[HSE06] tetragonal AsCdK (space group P4/nmm, tetragonal): calculated least direct gap = 0.83 eV
[VASP (PBE+U)] calcium in a 400 nm film of Ga20In16N36 with a doping density of 4×10^17 cm^-3: level above the valence edge = 0.4694 eV, log10 of the SRH lifetime = -5.68 s, open-circuit voltage = 1.45 V, solar efficiency = 17.7 %
[r2SCAN] CsCl-type OsZr: magnetic moment = 0.00 μB/atom
[PBE] D022 HfAl3 (space group I4/mmm): volume = 17.3 Å³/atom
[r2SCAN] tetragonal HoIrPtSi2 (space group P4/nmm, tetragonal), H interstitial (H(i)) (remark: 4f moments left out): binding energy of one added H atom = -0.49 eV, volume that one added H atom takes up = 1.9 Å³, change of the cell's net moment with one H atom added = 0.00 μB
[PBEsol] In4As3Sb subjected to a strain of −1.5%: energy above the binaries = 17.6 meV per atom
[PBE] CaYPb (space group I4/mmm), (001) surface: work function = 2.95 eV
[r2SCAN+rVV10] olivine-type GeInLiO4: hole mass in the heaviest direction = 31.71 mₑ, holes' distance to the next band at their edge = 0.06 eV, electrons' least distance to the next band, among the states near their edge = 1.73 eV, holes' least distance to the next band, among the states near their edge = 0.00 eV, distance from the electrons' edge to the other spin's = 0.00 eV, distance from the holes' edge to the other spin's = 0.00 eV
[DD-r2SCANH with spin-orbit coupling] cubic perovskite Cl3MgRb: calculated band gap = 7.97 eV
[r2SCAN] tetragonal Fe2Si2Tb (space group I4/mmm, tetragonal) (remark: 4f moments left out): largest atomic moment = 2.61 μB, magnetisation = 0.75 T, size of the spin polarisation at Fermi level = 14 %, lead of parallel spins over the best other order = 37 meV per magnetic atom
[PBE] cubic BaPt4Rb (space group F-43m, cubic): volume = 21.3 Å³/atom
[B3LYP-D3(BJ) energies with OrbMol vibrations in transition-state theory and a hole-coating simulation] GeH3(NCCCC) in a process run at 150 °C: log10 of the slower surface's coated share = -8.84
[r2SCAN] triclinic Cs7GdO5 (space group P1, triclinic) (remark: the magnetic order is undecided): magnetic moment = 0.54 μB/atom
[r2SCAN+rVV10] monoclinic CeP2 (space group P2_1/c, monoclinic): formation energy = -1.20 eV/atom
[our DFT code (PBEsol)] Si: the Si(001) surface with 2 F and 2 O added, structure 44c237: energy from the start = -1.73 eV
[r2SCAN] Heusler Rh2SnZr (space group Fm-3m, cubic): formation energy = -0.80 eV/atom
[r2SCAN+rVV10] rhombohedral Cl3CuGe (space group R3, rhombohedral): density = 2.97 g/cm³, energy above competing phases = 66 meV/atom, cohesive energy = 3.23 eV/atom
[r2SCAN+rVV10] tetragonal Cl6InLiTl2 (space group I4/m, tetragonal): energy above competing phases = 0 meV/atom
[HSE06, with the vacuum from r2SCAN+rVV10] NbO2Br (space group P21/m), (001) surface: ionisation energy by HSE06 = 7.91 eV, electron affinity by HSE06 = 5.16 eV
[r2SCAN+rVV10] monoclinic B4Cl2O5 (space group C2, monoclinic), (001) surface: semilocal ionisation energy = 7.98 eV, semilocal electron affinity = 1.91 eV
[r2SCAN] LaCu3Zn2 (space group P6/mmm): formation energy = -0.22 eV/atom
[r2SCAN] tetragonal AlO4Sb (space group I4_1md, tetragonal), (100) surface: surface energy = 1.39 J/m2
[r2SCAN+rVV10] trigonal Br2Mg (space group P-3m1, trigonal): magnetic moment = 0.00 μB/atom
[Quantum ESPRESSO (PBE, equivalent core)] H–Si–S–Si(O)–OCH3 dimers at +1% strain: O 1s shift = 0.19 eV, Si 2p shift of the left atom = 0.69 eV, Si 2p shift of the right atom = 1.84 eV
[PBEsol] hexagonal P4Ru6Zr (space group P-6m2, hexagonal): volume = 13.5 Å³/atom
[our DFT code (LDA, rigid bands)] CH3|Ge3|H with 11×10¹² holes per cm²: Stark shift of the gap = -9 meV, gate voltage = -0.140 V, capacitance-equivalent thickness = 1.70 nm
[HSE06+D3] HgCl2 (space group Pnma): volume = 27.1 Å³/atom [experimental value: volume = 27.37 Å³/atom (diffraction)]
[r2SCAN] monoclinic CuLiO2 (space group C2/m, monoclinic): calculated least direct gap = 1.13 eV
[r2SCAN+rVV10] antifluorite PRh2, (111) surface: work function = 4.76 eV
[r2SCAN] Cs2LaGaO4 (space group I-4): magnetic moment = 0.00 μB/atom
[HSE06] monoclinic F6PbTh (space group P2_1/m, monoclinic): calculated band gap = 6.76 eV
[r2SCAN] monoclinic BiO8TlW2 (space group C2/c, monoclinic), Nb substituting for W (Nb(W)): room-temperature width of the acceptor's emission band = 0.78 eV, defect's Huang-Rhys factor = 16.8